AgGaSe2O8 (C2/m) (-2% biaxial strain in the (001) plane) was studied in WC, where its calculated direct band gap equals 1.531 eV.

Within DFT (LDA), Pb4CdSTe4 (R-3m) (+3% uniaxial strain along [1-100]) is found to have a calculated direct band gap of 0.454 eV.

Within HISS, Al3B2NP4 (R3m) (in the unit cell of Ga3B2NP4) is found to have a calculated direct band gap of 1.397 eV.

Within DFT-HSE06, lithium gallium sulfide (I-42d) is found to have a calculated direct band gap of 4.220 eV. As measured, LiGaS2 (Pna21) has a band gap of 3.93 eV (300 K, optical absorption).

Within HISS+SOC, In7N3Sb4 (R3) (external pressure of 6 GPa) (remark: doubtful) is found to have a calculated direct band gap of 0.613 eV.

Within DD-RSH-CAM, ordered Hg0.25Zn0.75Se (R3m) is found to have a calculated direct band gap of 1.488 eV.

Within AM05, AlGaCdSSe3 (P1) (under biaxial strain of +2% in the (001) plane, other dimensions fixed) is found to have a calculated direct band gap of 1.799 eV.

ZnBeS2 (I-42d) was studied in DFT-HSE06, where its calculated direct band gap equals 4.153 eV and its direction-averaged hole mass m_h (harmonic mean) equals 0.446 mₑ.

CdAg2GeS4 (I-4) was studied in BLYP, where its calculated direct band gap equals 0.824 eV. As measured, CdAg2GeS4 (Pna21) has a band gap of 2.32 eV (UV/vis/NIR diffuse reflectance).

Within SOGGA11, SrBa2S3 (Immm) is found to have a calculated direct band gap of 2.944 eV.

Within DFT-HSE06, GaLiCs2F6 (Fm-3m) is found to have a calculated direct band gap of 8.462 eV.

Within WC, ZrTiSi2O8 (Immm) is found to have a calculated direct band gap of 1.241 eV.